DFT results

Formula  Symmetry  System  Functional  Calculated band gap [eV]  expt.
ordered NaInSe1.5Te0.5  C2  -  DD-PBE0  2.62  -
Ti2YS  R3m  -  HSE06  0.00  -
Hf3MoCN3  Amm2  -  HSE06  0.00  -
KZnSb  F-43m  -  PBEsol  0.00  -
AgH4MoNSe4  I-4  -  B1WC  1.74  -
ordered Mg0.4Hg0.2Zn0.4Te  R3m  at 0.5 GPa  HSE06  1.47  -
NiAsS (nickel sulfarsenide)  Pmn21  -  HISS  0.00  -
KRbCdZn2Se4  Cm  with the lattice vectors of KRbMgZn2Se4  optB88-vdW  1.34  -
Pb2MgSnTe4  R3m  with the lattice vectors of Pb2CdSnTe4  HSE06  0.66  -
SbNTe  P21/c  +3% (001) biaxial strain  HSE06+D3(BJ)  1.16  -
ordered CdSn0.5Si0.5As2  I-4  -  HSE06  0.85  -
phenacite-type germanium(IV) nitride  -  -  HSE06  3.71  -
SnSSe  P21/m  -  GW (G0W0@r²SCAN)  1.65  SnSSe (alloy, P-3m1): band gap 1.59 eV (nanostructure, diffuse reflectance)
CaBeF4  I41/a  -  HSE06  10.35  -
Al7P2As5  R3m  with the lattice vectors of Ga7P2As5  HSE06  2.06  -
HfLiNi  I4mm  -  optPBE-vdW  0.00  -
ordered Mg0.5Hg0.5Te  Pmn21  -  DD-PBE0  1.25  -
ordered Hg0.25Zn0.75Se  P-43m  with the lattice vectors of HgZn3S4  LDA  0.91  -
LuLiO2  P63/mmc  -  WC  2.75  -
BaRhSnGe2  I4mm  with the lattice vectors of BaNiSnGe2  HSE06  0.00  -
CeAu2In  Fm-3m  -  PBEsol+SOC  0.00  -
Co4S3OCl4  P3m1  with the lattice vectors of Ir4S3OCl4  HSE06  1.83  -
CaSiF6 (calcium fluorosilicate)  Fm-3m  with the lattice vectors of CaTiF6  LDA  6.83  -
LiYSTe  P3m1  -  DD-r²SCANH  3.09  -